Formula, Space group, System, expt., Functional, Result
Cd₂HgSSe₂, "Cmc2₁, orthorhombic", -, -, TASK, "computed direct gap Eg,dir 1.458 eV"
InSb, P63/mmc, on the lattice of InAs, -, PBEsol, N(E) within ~0.2 eV of EF 0.366 states/eV per atom; average band velocity magnitude at EF 9.826 10⁵ m/s
wurtzite AlAs, -, +2% [0001] uniaxial strain, unstrained AlAs (F-43m): band gap 2.16 eV, PBE0@PBE, computed electronic band gap 2.87 eV
BeAu2F4, I-42m, on the lattice of BeAg2F4, -, HSE06, computed electronic band gap 0.96 eV
Cu₄I₃Cl, "P4̄3m, cubic", -, -, PET-OMAD-S+D3(BJ) (machine-learned potential), average volume per atom 23.4 Å^3/atom
Mn₃Ni, "Pm3̄n, cubic", -, -, MEAM (force field), B0 145 GPa
Hf₃SnSe₇Te, "P3m1, trigonal", "+2.4% biaxial strain in (0001), no Poisson relaxation", -, r2SCAN+rVV10, average nearest-neighbor distance 2.721 Å; shortest Se–neighbor distance in the first coordination shell 2.696 Å; largest Se–ligand distance in the first coordination shell 2.737 Å
Sc₅RuPd₄, "P4/mmm, tetragonal", -, -, PBEsol+DMFT, maximum dynamically screened moment of a d shell in the paramagnetic state 0.021 μB; maximum equal-time d-shell moment 1.427 μB; mass enhancement factor 1.011
Sc2MnCuSi4, Amm2, "+2.4% biaxial strain in the (001) plane, other dimensions held", -, CHGNet 0.3.0 (machine-learned potential), E_strained − E_unstrained 12.70 meV per atom; direction-averaged in-plane stress σip (positive for tension) 5.492 GPa
Pb₃Cd₂S₃Te₂, "R3m, rhombohedral", +1.5% [11̄00] uniaxial strain, -, HSE06, computed electronic band gap 1.12 eV
SrClI, C2/m, -, -, r2SCAN+D3(BJ), ΔHf -2.54 eV atom⁻¹
WO₃, "P4/nmm, tetragonal", -, -, PBEsol, total energy with respect to the P21/c structure 3.95 meV per atom
Mg₂ZnSnO₄, "C2/m, monoclinic", -, -, HSE06, "computed direct gap Eg,dir 1.834 eV; median photon energy hν for optical transitions 5.695 eV"
C₅FeO₅, "C2/c, monoclinic", under 3 GPa, C5FeO5 (C2/c) at ambient pressure: volume 16.01 Å³/atom (diffraction), PET-OMAD-S+D3(BJ) (machine-learned potential), average volume per atom 12.7 Å^3/atom
HfZrZn₄, "Immm, orthorhombic", -, -, MACE-MPA-0 (machine-learned potential), "GH 60.96 GPa; aggregate Young's modulus Y (VRH) 149.2 GPa; Poisson's ratio νH in the Hill approximation 0.224; speed of sound (longitudinal, polycrystalline) 4.469 km/s; aggregate shear-wave velocity VS 2.666 km/s; Debye temperature (elastic) 340.7 K"
Ag₃Cd₂PO₆, "C2/m, monoclinic", -, -, r2SCAN-L, computed electronic band gap 0.49 eV
C2I4O2Pt2, C2/c, +0.8% biaxial strain in the (010) plane, -, r2SCAN+D3(BJ), cell length a 10.75 Å; lattice parameter b 8.885 Å; lattice parameter c 13.13 Å; calculated density 5.444 g cm⁻³; average nearest-neighbor distance 1.879 Å; shortest O–neighbor distance in the first coordination shell 1.137 Å
Ga₅Al₃As₈, "Cm, monoclinic", under 4 GPa, -, PBEsol, average volume per atom 21.9 Å^3/atom
Pb₂Sn₂SeS₃, "Cmmm, orthorhombic", +0.5% [001] uniaxial strain, -, r2SCAN+rVV10+SOC, average volume per atom 25.8 Å^3/atom
Sc₄PdPt₂Ga, "R3̄m, rhombohedral", -, -, optB86b-vdW, N(E) within ~0.2 eV of EF 0.606 states/eV per atom
Ba3HfMn2O9, P-3m1, +1.5% shear strain between [0001] and [11-20], -, TASK, magnetic moment per atom 0.00 μB/atom
Ni3Al5, C2/m, -3% biaxial strain in the (001) plane, -, r²SCAN, largest Ni–ligand distance in the first coordination shell 2.889 Å; relative change in the (001) interplanar spacing 3.422 %
InGaZnO₄, "R3m, rhombohedral", "(101̄0) biaxial strain, ε = +1%", "InGaZnO4 (R-3m): density 6.1 g/cm³ (single crystal, epitaxial film, X-ray reflectivity)", HSE06, lattice parameter c 26.11 Å; calculated density 6.295 g cm⁻³; average nearest-neighbor distance 1.993 Å; shortest O–neighbor distance in the first coordination shell 1.909 Å; largest O–ligand distance in the first coordination shell 2.202 Å; relative change in the (101̄0) interplanar spacing -1.010 %
TaNb₃As₂N₂, "Cm, monoclinic", -, -, r²SCAN, ΔHf -0.80 eV atom⁻¹